With GGA-PBEsol, we obtain for rhombohedral Zn2PdBa (R-3m, No. 166) (same cell size and shape as BaCuZn2) a N(E) within ~0.2 eV of E_F of 0.631 states/eV per atom, a mean Fermi velocity ⟨v_F⟩ of 4.786 10⁵ m/s, a free-carrier plasma energy averaged over all directions of 4.815 eV, an ω_p (basal plane) of 5.484 eV, a Drude plasma energy ħω_p along the c axis of 3.066 eV and a product of resistivity and electron mean free path, averaged over directions of 13.68 10⁻¹⁶ Ω m². Calculations on Mg2ZnCu3 (R-3m) with GGA-PBEsol yield a bulk modulus B_0 of 99 GPa. Calculations on cubic CdCuAgSc (F-43m, No. 216) with BEEF-vdW yield a ΔH_f of -0.18 eV/atom. With SCAN, we obtain for hexagonal CuPd (P-6m2, No. 187) a mean atomic volume of 13.3 Å3/atom. In experiments on CuPd (Pm-3m), the volume is 13.34 Å³/atom (diffraction). With MACE-MPA-0 (machine-learned potential), we obtain for rhombohedral Cd4SSe2Te (R3m, No. 160) (+2% biaxial strain parallel to (10-10)) a mean atomic volume of 31.4 Å3/atom. With MACE-MPA-0 (machine-learned potential), we obtain for La3Ga2 (I4/mmm) (remark: doubtful: it relaxed to a cell whose proportions differ from the given one's by over 8%) a bulk modulus B_0 of 43 GPa. Calculations on Ba2Ag2In (Immm) with GGA-PBEsol yield a polycrystalline longitudinal sound velocity of 2.912 km/s, a speed of sound (shear waves, polycrystal) of 1.512 km/s and a Debye temperature Θ_D from the average sound velocity of 162.4 K. Calculations on Hg2GeTe4 (I-4) with HSE yield a calculated VBM–CBM gap of 0.84 eV. Measurements on it find a band gap of 0.4 eV (polycrystal, Goldsmid-Sharp estimate from the measured Seebeck maximum). With r2SCAN+D3(BJ)-ATM, we obtain for scheelite-type LaAsO4 (external pressure of 1.5 GPa) a lowest zone-center optical phonon frequency (negative if imaginary) of 113.3 cm^-1, an orientationally averaged electronic relative permittivity ε_r,∞ of 3.740, an orientationally averaged refractive index in the long-wavelength limit of 1.934 and a birefringence n_∥ − n_⊥ relative to the optic axis of -0.013. With r²SCAN, we obtain for tetragonal AlIn5As6 (P-4m2, No. 115) a ΔH_f of -0.42 eV/atom. With HISS, we obtain for TiRh (P2/m) a N(E) within ~0.2 eV of E_F of 0.532 states/eV per atom. Calculations on orthorhombic Bi2Sr2O7 (Imma, No. 74) with M06-SX yield a calculated E_g^dir of 2.348 eV. Calculations on rhombohedral Pb2AgLiI6 (R3, No. 146) (external pressure of 6 GPa) with GGA-PBEsol yield a calculated E_g^dir of 2.368 eV. With PET-OMat-S (machine-learned potential), we obtain for hexagonal Ag2Ti (P6/mmm, No. 191) (remark: without LO-TO splitting) a top zone-centre optical mode of 187 cm^-1. Calculations on orthorhombic Sr2OBr2 (Ibam, No. 72) with GGA-PBEsol yield a static dielectric constant κ of 10.3. With GGA-PBEsol, we obtain for NaLa2CsTe4 (P2/m) a ΔH_f of -1.37 eV/atom. With SOGGA11, we obtain for Fe2P-type Pd2Ge (+1% biaxial strain parallel to (0001)) a mean atomic volume of 15.6 Å3/atom. With DD-r2SCANH, we obtain for tetragonal AlGa3P4 (P-4m2, No. 115) (+1.5% biaxial strain parallel to (001)) a calculated E_g^dir of 2.167 eV. Calculations on NaAg3Br3I (P4/mmm) with PBE0 yield a calculated VBM–CBM gap of 2.48 eV. With GGA-PBEsol, we obtain for monoclinic Bi3Cs3Se5S (Cm, No. 8) an average electron effective mass of 0.17 m₀. With HSE, we obtain for orthorhombic SnZrO4 (Cmmm, No. 65) a calculated VBM–CBM gap of 3.96 eV. Calculations on tetragonal Pt6MoZn (P4/mmm, No. 123) (same cell size and shape as MgMoPt6) with r²SCAN yield a N(E) within ~0.2 eV of E_F of 0.653 states/eV per atom. Calculations on tetragonal Zn3Cd2Te5 (I-4m2, No. 119) with HSE03 yield a calculated E_g^dir of 1.673 eV. Experiment gives Cd0.4Zn0.6Te (alloy, zincblende, F-43m) an optical gap of 1.7 eV (film, direct, thermally evaporated, annealed at 400 C in Ar, UV-VIS-NIR spectroscopy). Calculations on trigonal ZnCd3S3Te (P3m1, No. 156) with HSE yield a calculated E_g^dir of 0.637 eV. Calculations on NaCoF6 (R-3) with GGA-PBEsol yield an elastic modulus C44 of 12.06 GPa, a polycrystalline Poisson's ratio ν (Hill average) of 0.238, a polycrystalline longitudinal sound velocity of 2.490 km/s, a speed of sound (shear waves, polycrystal) of 1.460 km/s and a Debye temperature Θ_D from the average sound velocity of 202.9 K. With LDA, we obtain for tetragonal SnCaS2 (P4/mmm, No. 123) (-1.5% biaxial strain parallel to (001)) a mean atomic volume of 22.0 Å3/atom. With HISS, we obtain for monoclinic Hg4ZnMgSe4Te2 (Cm, No. 8) (external pressure of 4 GPa) a calculated VBM–CBM gap of 1.20 eV. With GGA-PBEsol, we obtain for cubic perovskite ZrBaO3 (remark: doubtful: two programs disagree under PBEsol) a static dielectric constant κ of 74.3. Experimentally, it has a static permittivity of 40 (cubic perovskite, ceramic, 10 K, dielectric spectroscopy). Calculations on HfPtGa (P-6m2) with GGA-PBEsol yield a Debye temperature Θ_D from the average sound velocity of 293.2 K. Calculations on tetragonal AgRh2Ti3 (P4/mmm, No. 123) with GGA-PBEsol yield a ΔH_f of -0.48 eV/atom. Calculations on tetragonal Lu2Ba2O5 (P4/mmm, No. 123) (+3% biaxial strain parallel to (001)) with r2SCAN+D4 (remark: without LO-TO splitting) yield a top zone-centre optical mode of 750 cm^-1. With PET-OMAD-S (machine-learned potential), we obtain for orthorhombic ZrHf3 (Pmm2, No. 25) a ΔH_f of 0.00 eV/atom.